First-principles data

Within HSE06, a neutral bismuth self-interstitial in monoclinic BiLaNa$_{2}$Te$_{4}$ [P2/m] (32-atom cell) (remark: doubtful) is found to have a calculated widest gap near the Fermi level of 0.371 eV.
Within HSE06, silicon substituting for antimony in rhombohedral TlK$_{2}$SbCl$_{6}$ [R3] (1 in 4) is found to have a calculated widest gap near the Fermi level of 1.398 eV and a calculated gap between filled and empty levels of 0.000 eV.
Cadmium substituting for mercury in tetragonal TlHg$_{2}$AgS$_{4}$ [I$\bar{4}$2m] (1 in 8) was studied in LC-ωPBE (remark: doubtful), where its calculated widest gap near the Fermi level equals 4.941 eV and its calculated gap between filled and empty levels equals 4.941 eV.
Within HSE06, P substituting for N (6-fold site) in LaTaN2O [Pmc21] (1 in 16) is found to have a calculated widest gap near the Fermi level of 1.835 eV and a calculated gap between filled and empty levels of 1.835 eV. In the lab, undoped LaTaN2O (perovskite) shows an optical gap of 2.0 eV (powder, 298 K, diffuse reflectance onset).
Within AM05, Ca substituting for Mg in antifluorite Mg2Ge [Fm-3m] (1 in 16) is found to have a calculated widest gap near the Fermi level of 0.260 eV and a calculated gap between filled and empty levels of 0.260 eV. Experimentally, undoped Mg2Ge (Fm-3m) has a band gap of 0.55 eV (polycrystal, thermal gap, extrapolated to 0 K).
Mg2CdZnO4 [I-42m] was studied in HSE06, where its calculated widest gap near the Fermi level equals 2.989 eV and its calculated gap between filled and empty levels equals 2.989 eV.
Within HISS, In3GaP2As2 [R3m] is found to have a calculated widest gap near the Fermi level of 1.102 eV and a calculated gap between filled and empty levels of 1.102 eV.
Within PBEsol, niobium substituting for vanadium in orthorhombic V$_{2}$Mg$_{3}$O$_{8}$ [Cmce] (1 in 4) is found to have a calculated widest gap near the Fermi level of 3.424 eV and a calculated gap between filled and empty levels of 3.424 eV. In experiments on undoped V2Mg3O8 (Cmce), the optical gap is 3.85 eV (fundamental absorption boundary, optical absorption).
A neutral vanadium self-interstitial in trigonal V$_{2}$HfSrO$_{8}$ [P$\bar{3}$m1] (36-atom cell) was studied in LDA, where its calculated widest gap near the Fermi level equals 2.368 eV and its calculated gap between filled and empty levels equals 0.120 eV.
Within AM05, a neutral cadmium vacancy (site 2 of 3) in trigonal HgCd$_{3}$Se$_{3}$Te [P3m1] (32-atom cell) is found to have a calculated widest gap near the Fermi level of 0.441 eV and a calculated gap between filled and empty levels of 0.000 eV.
Within HSE06, tetragonal scheelite VBiO$_{4}$ is found to have a calculated widest gap near the Fermi level of 3.298 eV and a calculated gap between filled and empty levels of 3.298 eV.
Within evGW0@r2SCAN, orthorhombic Ga$_{2}$Ca$_{2}$O$_{5}$ [Ima2] is found to have a calculated widest gap near the Fermi level of 4.695 eV and a calculated gap between filled and empty levels of 4.695 eV.
A neutral hydrogen vacancy in trigonal K$_{2}$SiH$_{6}$ [P$\bar{3}$m1] (54-atom cell) was studied in HSE06, where its calculated widest gap near the Fermi level equals 1.945 eV, its calculated gap between filled and empty levels equals 0.611 eV, its net spin moment of the cell equals 1 μB and its largest spin moment on one atom equals 0.039 μB.
Within HISS, rhombohedral Ag$_{2}$NaSbBr$_{6}$ [R3] is found to have a calculated widest gap near the Fermi level of 3.795 eV and a calculated gap between filled and empty levels of 3.795 eV.
Within HSE06, Si substituting for As in InGa5P4As2 [C222] (1 in 4) is found to have a calculated widest gap near the Fermi level of 1.539 eV and a calculated gap between filled and empty levels of 0.000 eV.
rhombohedral Zr$_{2}$BiNaO$_{6}$ [R3] was studied in DD-RSH-CAM, where its calculated widest gap near the Fermi level equals 5.396 eV and its calculated gap between filled and empty levels equals 5.396 eV.
Within DD-r2SCANH, tetragonal Al$_{2}$MgSe$_{4}$ [I$\bar{4}$2m] is found to have a calculated widest gap near the Fermi level of 3.817 eV and a calculated gap between filled and empty levels of 3.817 eV.
Within HLE16, a neutral Se vacancy in Mg2Cd2S3Se [Cmmm] (32-atom cell) is found to have a calculated widest gap near the Fermi level of 1.450 eV and a calculated gap between filled and empty levels of 1.450 eV.
Within LDA, monoclinic Lu$_{2}$Ge$_{2}$O$_{7}$ [C2/m] is found to have a calculated widest gap near the Fermi level of 3.752 eV and a calculated gap between filled and empty levels of 3.752 eV.
Within GAM, tetragonal TlIO$_{4}$ [I4$_{1}$/a] is found to have a calculated widest gap near the Fermi level of 2.138 eV and a calculated gap between filled and empty levels of 2.138 eV.
trigonal GaBaGeH [P3m1] was studied in r2SCAN+rVV10+SOC, where its calculated widest gap near the Fermi level equals 0.494 eV and its calculated gap between filled and empty levels equals 0.494 eV.
ZnTe [P6422] was studied in r²SCAN, where its calculated widest gap near the Fermi level equals 0.982 eV and its calculated gap between filled and empty levels equals 0.982 eV. Experimentally, ZnTe (phase not stated) has a band gap of 2.26 eV (300 K, direct; zincblende and wurtzite not distinguished).
Within PBEsol+D3, neutral copper in an interstitial position in monoclinic Zn$_{2}$Sn$_{3}$MgO$_{6}$ [Cm] (24-atom cell) (remark: doubtful: a label or description may not fit the structure that was computed) is found to have a calculated widest gap near the Fermi level of 0.801 eV and a calculated gap between filled and empty levels of 0.000 eV.
Within HSE06, Zr substituting for Ti in Rb2Cu2TiS4 [P42/mcm] (1 in 4) is found to have a calculated widest gap near the Fermi level of 2.763 eV and a calculated gap between filled and empty levels of 2.763 eV. Experiment gives undoped Rb2Cu2TiS4 (P42/mcm) a band gap of 2.19 eV (optical absorption).